Computed values

* HfScB<sub>4</sub> (P6/mmm): r2SCAN G-modulus 232 GPa, Young's modulus 516 GPa
* TaNaO<sub>2</sub> (P6<sub>3</sub>/mmc), temperature: 300, mass of: Ta, mass: 92.9: Boltzmann equation in the hybrid HSE06, with Ta's mass set to 92.9 κ<sub>C</sub>/(κ<sub>P</sub> + κ<sub>C</sub>) at room temperature (phonon BTE, HSE06, mass substitution on one element) 0.36 %, proportion of heat-carrying phonon scattering due to 4-phonon interactions at room temperature (Peierls-Boltzmann equation, HSE06 hybrid functional, one element assigned a different mass) 8.0 %, 50% heat accumulation mean free path Λ<sub>50</sub> at room temperature from the Boltzmann transport equation (HSE06, mass substitution on one element) 47.6 nm, a-axis phonon thermal conductivity κ<sub>ph</sub> at room temperature from HSE06 Boltzmann transport with one element's mass artificially changed 47.62 W m⁻¹ K⁻¹, HSE06 phonon thermal conductivity in the b direction at room temperature from Boltzmann transport theory with one element's mass artificially altered 47.62 W m⁻¹ K⁻¹, κ<sub>ph</sub> parallel to c at room temperature from the Peierls–Boltzmann equation at the HSE06 level, with one element assigned a different mass 8.65 W m⁻¹ K⁻¹
* FeSb<sub>2</sub>C<sub>6</sub>O<sub>6</sub>F<sub>12</sub> (P4/mnc): HSE06, with a core hole and no reference site-averaged oxygen 1s XPS binding energy by the HSE06 core-hole method 529.98 eV
* GaInPtCa<sub>2</sub>As<sub>3</sub> (P3m1), (10-12)-oriented surface: r²SCAN+rVV10 surface energy 0.85 J m-2
* low-temperature 2H-MnBaO<sub>3</sub>: r²SCAN+U cell volume per atom 13.8 A^3/atom; vs measured: volume 13.46 Å³/atom (diffraction)
* CaCeAs2 (R-3m), wavelength: 850, thickness: 1500, diameter: 20, bias: 2, gap: HSE06, bands: hse06: HSE06, with r²SCAN's spin-orbit correction theoretical band gap energy E<sub>g</sub> of the photodiode material 1.03 eV
* Mg<sub>4</sub>Ni<sub>6</sub>Ge<sub>2</sub>O<sub>16</sub>As (Cm): r2SCAN mass density 5.35 g/cm³, signed distance to the hull of all other phases (positive above) 45 meV atom⁻¹, atomization energy per atom 4.97 eV per atom
* Ta<sub>2</sub>NiO<sub>6</sub> (P321): r²SCAN+U mass density 8.55 g/cm³, signed distance to the hull of all other phases (positive above) 24 meV atom⁻¹
* Cs<sub>4</sub>OCl<sub>2</sub> (Cmmm): r²SCAN+rVV10 magnetization M 0.00 Bohr magnetons per atom
* AgRhScDy (F-43m): PBEsol (remark: 4f moments left out) magnetization M 0.00 Bohr magnetons per atom
* TiTaTe4 (P2/m), (001) surface: r²SCAN+D4 surface energy 0.15 J m-2
* Hf<sub>2</sub>GaSbO<sub>8</sub> (Immm), temperature: 300: Boltzmann equation in the hybrid HSE06 average lattice thermal conductivity at room temperature from the Boltzmann transport equation (HSE06) 17.38 W m⁻¹ K⁻¹, κ<sub>L</sub> along the lowest-κ<sub>L</sub> direction (HSE06, 300 K) 15.0 W m⁻¹ K⁻¹, HSE06 Boltzmann-transport lattice thermal conductivity anisotropy (highest/lowest direction) at room temperature 1.31, HSE06-BTE average phonon linewidth normalized by frequency at room temperature 1.61 %, κ<sub>C</sub>/(κ<sub>P</sub> + κ<sub>C</sub>) at room temperature (phonon BTE, HSE06) 2.40 %
* Zn<sub>9</sub>NaSi<sub>2</sub> (I4<sub>1</sub>/amd): r2SCAN cell volume per atom 15.9 A^3/atom
* Zn<sub>4</sub>SiO<sub>6</sub> (P2<sub>1</sub>): r2SCAN formation energy per atom -2.01 eV per atom
* Na<sub>2</sub>Si<sub>2</sub>O<sub>5</sub> (P2<sub>1</sub>/c): r2SCAN (remark: without LO-TO splitting) highest-frequency Γ mode without LO–TO splitting 1143 cm-1
* GaCd<sub>2</sub>F<sub>7</sub> (P2<sub>1</sub>/c): r2SCAN cell volume per atom 11.8 A^3/atom
* K3V5O14 (P31m): r²SCAN+rVV10 cell volume per atom 14.3 A^3/atom; vs measured: volume 14.72 Å³/atom (100 K, diffraction)
* ScY<sub>3</sub>O<sub>6</sub> (Ia-3), temperature: 300, mass of: Sc, mass: 88.9: Boltzmann equation in the hybrid HSE06, with Sc's mass set to 88.9 κ<sub>C</sub>/(κ<sub>P</sub> + κ<sub>C</sub>) at room temperature (phonon BTE, HSE06, mass substitution on one element) 10.00 %, proportion of heat-carrying phonon scattering due to 4-phonon interactions at room temperature (Peierls-Boltzmann equation, HSE06 hybrid functional, one element assigned a different mass) 3.0 %, 50% heat accumulation mean free path Λ<sub>50</sub> at room temperature from the Boltzmann transport equation (HSE06, mass substitution on one element) 74.5 nm, a-axis phonon thermal conductivity κ<sub>ph</sub> at room temperature from HSE06 Boltzmann transport with one element's mass artificially changed 8.35 W m⁻¹ K⁻¹, HSE06 phonon thermal conductivity in the b direction at room temperature from Boltzmann transport theory with one element's mass artificially altered 8.35 W m⁻¹ K⁻¹, κ<sub>ph</sub> parallel to c at room temperature from the Peierls–Boltzmann equation at the HSE06 level, with one element assigned a different mass 8.35 W m⁻¹ K⁻¹
* Si2TeS3 (C2): r2SCAN mass density 3.01 g/cm³, signed distance to the hull of all other phases (positive above) 50 meV atom⁻¹, atomization energy per atom 3.96 eV per atom
* Be<sub>8</sub>Ni<sub>4</sub>Ge (I4/m): r2SCAN cell volume per atom 9.0 A^3/atom
* KB<sub>3</sub>S<sub>5</sub> (P1): DD-r²SCANH energy by which the lowest direct gap exceeds the band gap with the DD-r2SCANH functional 0.00 eV
* scheelite-type MoPbO<sub>4</sub>, temperature: 300: r2SCAN lattice thermal conductivity along [001] at room temperature obtained by solving the BTE with r2SCAN force constants 1.22 W m⁻¹ K⁻¹; vs measured: thermal conductivity 1.5 W/(m K) (along c)
* LiGe (Cmcm): r2SCAN magnetization M 0.00 Bohr magnetons per atom
* Ti<sub>2</sub>AsSe (P6<sub>3</sub>/mmc): r²SCAN+rVV10 mass density 5.89 g/cm³, signed distance to the hull of all other phases (positive above) 48 meV atom⁻¹, atomization energy per atom 5.04 eV per atom, Fermi-level density of states 0.56 per eV per atom